Calculated properties

With hybrid DFT (HSE06), we obtain for zinc chromate(VI) in Cmcm a calculated lowest direct bandgap of 3.34 eV.

With r²SCAN+rVV10, we obtain for Na3NbSe4 in P-421c an enthalpy of formation of -1.15 eV per atom.

With DFT (r2SCAN), we obtain for Ti2Pt3Al2Ge2 in P3m1 a theoretical density of 9.26 g/cm³, a formation energy with respect to competing phases of 101 meV per atom, a cohesion energy of 5.49 eV per atom and a N(EF) of 0.40 per eV per atom.

Calculations on molybdenum boron carbide in Cmcm with DFT (r2SCAN) yield a bulk modulus K of 333 GPa.

Calculations on a H_i center in calcium pyrotantalate in P2_1 with r²SCAN, against HSE06's band edges yield a donor transition level below the conduction band minimum of 0.81 eV, an acceptor ionisation energy (EA − EV) of 4.10 eV, a deepest defect level measured from the nearest band edge of 0.81 eV and a formation energy of interstitial H⁺ with the Fermi level at the valence band maximum (H2 gas reference) of -2.43 eV.

Calculations on LaYSiO4Te in Pbcm with DFT (r2SCAN) yield a volume of 15.7 A^3/atom.

With DFT (r2SCAN), we obtain for the (001) surface of CuAl2PN4 in Pnma a surface energy of 2.03 J m⁻².

With r²SCAN+rVV10, we obtain for KMg2InO4 in P2/m a theoretical density of 4.71 g/cm³, a formation energy with respect to competing phases of 89 meV per atom and a cohesion energy of 4.69 eV per atom.

Calculations on Mg2Si2As3P in C2 with r²SCANh yield an enthalpy of formation of -0.46 eV per atom.

Calculations on LiIn2GaSb2Te2 in P-4m2 with r²SCAN+rVV10 yield a theoretical density of 5.22 g/cm³, a formation energy with respect to competing phases of 14 meV per atom and a cohesion energy of 3.03 eV per atom.

With DFT (r2SCAN), we obtain for the strontium titanium oxide SrTi2O5 in Cmcm a static dielectric constant of 17.6.

With DFT (r2SCAN), we obtain for intermetallic KPt3Ga4 in P4/mmm a theoretical density of 9.80 g/cm³, a formation energy with respect to competing phases of 68 meV per atom, a cohesion energy of 4.21 eV per atom and a N(EF) of 0.46 per eV per atom.

With r²SCAN+rVV10, we obtain for CdAlSbS in R3m a theoretical density of 4.51 g/cm³, a formation energy with respect to competing phases of 36 meV per atom and a cohesion energy of 3.29 eV per atom.

Calculations on Sc2Zr2C2NH2 in R-3m with a learned potential, on a structure that the potential relaxed and DFT didn't yield an equilibrium volume V0 from ML force field relaxation only (no DFT relaxation) of 11.24 A^3/atom, a ΔEf with both energy and relaxation from an ML potential instead of DFT of -1.104 eV per atom and an energy relative to competing phases from a machine-learning potential, on a geometry optimized with the potential but not with DFT of 65 meV per atom.

With r²SCAN+rVV10, we obtain for Li4Hg16Cd13Mn2Se32 in Cmm2 a magnetic moment of 0.00 Bohr magnetons per atom.

Calculations on a H_i center in AlSiAs4Te3 in P-3 with the study of a defect (r²SCAN+rVV10, against HSE06's band edges) yield a defect formation energy (DFE) with EF at the center of the band gap, under defect-favoring growth conditions of 1.24 eV.

With r²SCAN+rVV10, we obtain for the scandium indium telluride Sc3In2Te6 in C2/m an elongation of the Wulff shape of 1.04, a flatness of the minimum-surface-energy crystal shape of 1.84, a surface area fraction of the dominant form on the equilibrium crystal shape of 39 %, a mean surface energy of the equilibrium morphology of 0.38 J m⁻², a formation energy at a particle size of 5 nm of -0.958 eV per atom and a Wulff crystal sphericity of 0.85.

Calculations on RbTa3Mo6Si18N36 in Amm2 with DFT (r2SCAN) yield a volume of 13.0 A^3/atom.

With DD-r²SCANH with spin-orbit coupling, we obtain for AgCu2TaTe4 in P-42m a DD-r2SCANH minimum direct gap minus fundamental gap of 0.62 eV.

Calculations on Sr3Te2Br2 in R-3m with hybrid DFT (HSE06) yield a calculated lowest direct bandgap of 3.84 eV.

With r²SCAN+rVV10, we obtain for elemental tin in P6/mmm a volume of 27.0 A^3/atom. Experimentally, Sn (I41/amd) has a volume of 27.05 Å³/atom (diffraction).

Calculations on the (110) surface of Co2MnSn in Fm-3m with DFT (r2SCAN) yield an energy of oxygen adsorption with the regularized-restored SCAN (r²SCAN) functional of -0.77 eV.

With DFT (r2SCAN), we obtain for intermetallic Ni2Pd4Pt3 in I4mm a theoretical density of 14.68 g/cm³, a formation energy with respect to competing phases of 1 meV per atom, a cohesion energy of 4.83 eV per atom and a N(EF) of 0.76 per eV per atom.

Calculations on BiRhTi4Sn14O40 in P-1 with r²SCANh yield a maximum magnetic moment on an individual atom of 0.59 Bohr magnetons and a Js of 0.03 T.